We ran DFT-PBEsol on an Al atom occupying a Si lattice site (AlSi) (site 5 of 5) in Si10TiW4 in I4/mmm (5% Al-doped) and found that its DOS within ~0.4 eV of E_F is 0.241 states/eV per atom.
When Ce substituting for Mo in Mo3Ir in Pm-3n (1 in 24) is calculated with DFT-PBEsol, the DOS within ~0.4 eV of E_F is 1.072 states/eV per atom.
When an Er atom occupying a Sc lattice site (ErSc) in thortveitite-type scandium pyrosilicate (substituted fraction x = 1/8) is calculated with PBEsol+SOC (remark: doubtful), the total spin moment per cell is 2.852 μB, the maximum atom-resolved spin moment is 2.738 μB and the maximum absolute site-resolved orbital moment m_orb is 3.106 μB.
When HfSi3Zr5 in Amm2 is calculated with PET-MAD-S 1.6 (machine-learned potential), the mean atomic volume is 19.7 Å^3/atom.
We ran DFT-HSE06 on a neutral Ti vacancy in Sr4TaTi3O12 in Im-3m (40-atom cell, from the pure elements) (remark: doubtful: it includes the strain energy of another functional's geometry) and found that its E_f is 11.66 eV.
When the ClO3PbV (001) surface in Pnma (3.6 Å thick film) is calculated with HISS+SOC, the calculated E_g is 3.86 eV. When bulk ClO3PbV (Pnma) is measured, the band gap is 2.25 eV (powder, diffuse reflectance).
We ran DFT-r2SCAN on the (001) surface of VNbO4 in I41/a (12.6 Å film) and found that its average nearest-neighbor distance is 1.899 Å, its slab thickness between the outermost nuclei is 12.45 Å and its minimum interatomic distance is 1.869 Å.
When the neutral Fr vacancy (VFr) (12-fold site) in F6Fr3Ir in Fm-3m (cell size N_atoms = 40) is calculated with DFT (LDA), the calculated largest eigenvalue gap in the neighborhood of the Fermi level is 2.126 eV and the calculated E_LUMO − E_HOMO is 0.000 eV.
We ran DFT-PBEsol on the Hf2InPt2Sb (110) surface in I-42d (4.5 Å thick film) and found that its electron affinity (EA) is 4.14 eV.
We ran HSE12s on the CY3 (010) surface in Immm (5.0 Å thick film) and found that its calculated E_g is 0.00 eV.
When the zinc monoxide (11-20) surface in R3m (9.7 Å thick film) is calculated with DFT-r2SCAN (remark: doubtful: the cell isn't fully relaxed), the E_surf is 1.16 J/m2.
We ran DFT (LDA) on Na substituting for Sn in rock-salt SnTe in Fm-3m (1 in 16) (remark: doubtful: it includes the strain energy of another functional's geometry) and found that its substitution energy E_sub is -0.95 eV.
We ran DFT-HSE06 on a Se atom occupying a Te lattice site (SeTe) (site 2 of 2) in GeLa4Te3 in Cmmm (substituted fraction x = 1/12) and found that its DOS within ~0.4 eV of E_F is 0.358 states/eV per atom.
We ran DFT-r2SCAN on the Al5Co4Mn (101) surface in P4/mmm (11.1 Å thick film) (remark: doubtful) and found that its E_vac − E_F is 4.14 eV.
When Al2CdCu4Te8Zn in Amm2 is calculated with DFT-HSE06 (remark: doubtful: it includes the strain energy of another functional's geometry), the mixing energy relative to Cu2ZnAlTe4 and Cu2CdAlTe4 in the I-42m structure is 1.950 meV/atom.
We ran DFT-PBEsol on CoNi in P2/m and found that its DOS within ~0.4 eV of E_F is 1.152 states/eV per atom, its spin polarisation near the Fermi level is -64.57 % and its maximum atom-resolved spin moment is 1.699 μB. As measured, CoNi (Fm-3m) has an ordered moment of 1.8 μB (for Co, neutron diffraction).
When ScCoPdAl in F-43m is calculated with SevenNet-l3i5 (machine-learned potential), the longitudinal wave velocity of the polycrystalline aggregate is 5.212 km/s, the transverse wave speed c_T in a polycrystalline solid is 1.933 km/s and the Debye temperature from elastic wave velocities is 265.0 K.
When a Se atom occupying a N lattice site (SeN) in chalcopyrite-type CuN2P (substituted fraction x = 1/20) is calculated with DD-r2SCANH, the calculated largest eigenvalue gap in the neighborhood of the Fermi level is 1.569 eV, the calculated E_LUMO − E_HOMO is 1.569 eV, the total spin moment per cell is 1 μB and the maximum atom-resolved spin moment is 0.214 μB.
We ran DFT-HSE06 on the neutral Ge self-interstitial (Ge(i)) in GeN8Si4Sn in I-4 (28-atom supercell, referenced to the pure elements) and found that its E_f is 7.57 eV.
When Ca substituting for Sr in Sr3Rh2Zn in R-3c (1 in 12) is calculated with r2SCAN+SOC, the DOS within ~0.4 eV of E_F is 0.435 states/eV per atom.
We ran HSE06+D3(BJ) on an ultrathin sheet of GeTe3Ti in R-3 (layer number N = 1) (remark: doubtful: it includes the strain energy of another functional's geometry) and found that its E_form is -0.31 eV per atom.
We ran BEEF-vdW on Al2NbRhRu2 in P4mm and found that its DOS within ~0.4 eV of E_F is 0.535 states/eV per atom.
We ran HSEsol on the CaGa2Pt2 (100) surface in I4/mmm (4.1 Å thick film) (remark: doubtful) and found that its DOS within ~0.2 eV of E_F is 0.468 states/eV per atom.
When manganese metagermanate in C2/c is calculated with DFT-HSE06 (remark: not the ground state), the minimum interatomic distance is 1.714 Å.